DFT results

## Pd2Co5Fe3 (P3m1, No. 156)
DFT (PBEsol) results
ΔEf: 0.12 eV per atom

## YSc2GaN4 (P1), P1 order with 50% unlike pairs
DFT (PBEsol) results
remark: doubtful: it relaxed to a cell whose proportions differ from the given one's by over 8%
ΔEf: -1.47 eV per atom

## MgCd2S2Se (Imm2, No. 44)
DFT (PBEsol) results
ΔEf: -0.84 eV per atom

## SnSi3O8 (C2)
r2SCAN meta-GGA results
ΔEf: -2.61 eV per atom

## SnSi8C (R3m, No. 160)
SCAN results
remark: doubtful: it includes the strain energy of another functional's geometry
ΔEf: 0.30 eV per atom

## Sc2Hf2CoIrCu2 (P-4m2)
PET-OMat-S (machine-learned potential) results
ΔEf: -0.47 eV per atom

## In2GeS5 (P1, No. 1)
SCAN results
remark: doubtful: it includes the strain energy of another functional's geometry
ΔEf: -0.50 eV per atom

## SnFe7 (I4/mmm, No. 139)
SCAN+rVV10 results
remark: doubtful: it includes the strain energy of another functional's geometry
ΔEf: 0.00 eV per atom

## Ni3Ir (C2/m, No. 12)
SevenNet-0 (machine-learned potential) results
ΔEf: 0.01 eV per atom

## lanthanum diantimonide (LaSb2) (P4/nmm, No. 129)
DFT (PBEsol) results
ΔEf: -0.80 eV per atom
expt.: LaSb2 (Cmce): formation enthalpy -276 kJ/mol (300 K, direct-reaction isoperibol calorimetry)

## B2 RuV (Pm-3m, No. 221)
PET-OMat-S (machine-learned potential) results
ΔEf: -0.22 eV per atom

## Ga2AlPSe3 (Cm)
DFT (PBEsol) results
ΔEf: -0.58 eV per atom